## tetragonal Fe2Mn4PbSi (P-4m2)
DFT-PBEsol results
remark: doubtful
lattice parameter a: 4.026 Å
lattice parameter c: 5.992 Å
D_calc: 9.687 g/cm3
average nearest-neighbour interatomic distance: 2.463 Å

## triclinic GeO6SiSn (P1), under biaxial strain of +2.4% in the (010) plane, other dimensions fixed
WC results
electron effective mass: 0.51 m_e

## orthorhombic Al2IrRh3W2 (Cmmm)
OFR2 results
remark: doubtful: it includes the strain energy of another functional's geometry
E_f: -0.61 eV per atom

## W2GaC (P63/mmc)
MS0 results
density of states within about 0.2 eV of the Fermi energy: 0.510 states/eV per atom

## Co2NiGe (P4/mmm)
MACE-MPA-0 (machine-learned potential) results
remark: doubtful: it relaxed to a cell whose proportions differ from the given one's by over 8%
VRH shear modulus G: 75.37 GPa
aggregate Young's modulus Y (VRH): 200.3 GPa
c11: 271.8 GPa
c12: 154.4 GPa
c13: 170.9 GPa
c33: 224.8 GPa

## rhombohedral perovskite AlBiO3, +1.2% uniaxial deformation along [11-20]
DFT-HSE06 results
computed band gap E_g: 4.10 eV

## monoclinic Nb2O5 (C2/m), [001], [010] shear strain component = +1.5%
DFT-r2SCAN results
strain energy per atom: 0.236 meV atom⁻¹
τ_shear: 0.293 GPa

## wolframite NiO4W, 4 GPa
DFT-PBEsol results
maximum spin magnetic moment on a single atom: 1.492 μB
measured: NiO4W (P2/c): ordered moment = 2.25 μB (for Ni, by neutron diffraction, on a single crystal)

## CuTiNS (R-3m), at 4 GPa
DFT-PBEsol results
volume per atom: 12.2 Å3/atom

## orthorhombic AlAs4B2Ga (Amm2)
PET-OMat-S (machine-learned potential) results
volume per atom: 18.6 Å3/atom

## tetragonal GeIr8 (I4/mmm)
SevenNet-l3i5 (machine-learned potential) results
B_0: 343 GPa

## triclinic Ag2O3SeSiSr (P1)
TPSS results
computed minimum vertical band gap: 1.105 eV

## cubic MnSn3Sr (Pm-3m), in the SrMnGa3 lattice
DFT-r2SCAN results
average nearest-neighbour interatomic distance: 2.561 Å
⟨d⟩ from the Sn site to its 2 NNs: 2.365 Å

## Be2SnSiP4 (I-4)
PET-OMAD-S (machine-learned potential) results
c44: 65.21 GPa
Poisson's ratio from the Hill-averaged bulk and shear moduli: 0.240
longitudinal sound velocity v_l (polycrystalline): 6.773 km s⁻¹
polycrystalline shear wave velocity: 3.961 km s⁻¹
Debye temperature from elastic constants: 499.4 K

## tetragonal AgAl8Pt3Ru4 (I4/mmm)
DFT-PBEsol results
density of states within about 0.4 eV of the Fermi energy: 0.308 states/eV per atom

## tetragonal CoPd2 (I4/mmm)
DFT-r2SCAN results
c12: 82.90 GPa
c13: 133.2 GPa
c33: 229.5 GPa
c44: 92.31 GPa
maximum spin magnetic moment on a single atom: 2.219 μB
Poisson's ratio from the Hill-averaged bulk and shear moduli: 0.323

## monoclinic C6N6O3 (P21), +2.25% equibiaxial strain in (001)
rVV10 results
remark: doubtful: the cell isn't fully relaxed
hole conductivity effective mass (directional harmonic mean): 3.740 m_e
strain energy per atom: 0.512 meV atom⁻¹
average in-plane stress (tensile positive): 0.263 GPa

## tetragonal MgO4Ru (I41/a)
DFT-PBEsol results
density of states within about 0.4 eV of the Fermi energy: 0.535 states/eV per atom
spin polarisation in the vicinity of the Fermi level: 14.57 %
maximum spin magnetic moment on a single atom: 0.417 μB

## monoclinic Fe2Ta3Zr2 (C2/m)
PBEsol+DMFT results
maximum long-time d-shell magnetic moment in the paramagnetic phase: 0.153 μB
highest instantaneous on-site magnetic moment of the d electrons: 1.720 μB
mass enhancement factor: 1.103

## Ru3Ag2Ni7 (P3m1)
SevenNet-0 (machine-learned potential) results
lowest ω_opt(Γ) (< 0 if imaginary): 24.57 cm⁻¹

## orthorhombic Be2STe3Zn2 (Pmm2)
DFT-PBEsol results
volume per atom: 22.6 Å3/atom

## Ti3MoSi4 (Pm), -1.5% biaxial strain in the (001) plane
DFT-PBEsol results
volume per atom: 14.1 Å3/atom

## Cu2O (Imma)
SevenNet-l3i5 (machine-learned potential) results
E_f: -0.29 eV per atom
measured: Cu2O (cubic, Pn-3m): formation enthalpy = -168.6 kJ/mol, or -0.5825 eV/atom

## cubic IrMo2NiSi2 (F-43m)
PET-OMat-S (machine-learned potential) results
volume per atom: 15.6 Å3/atom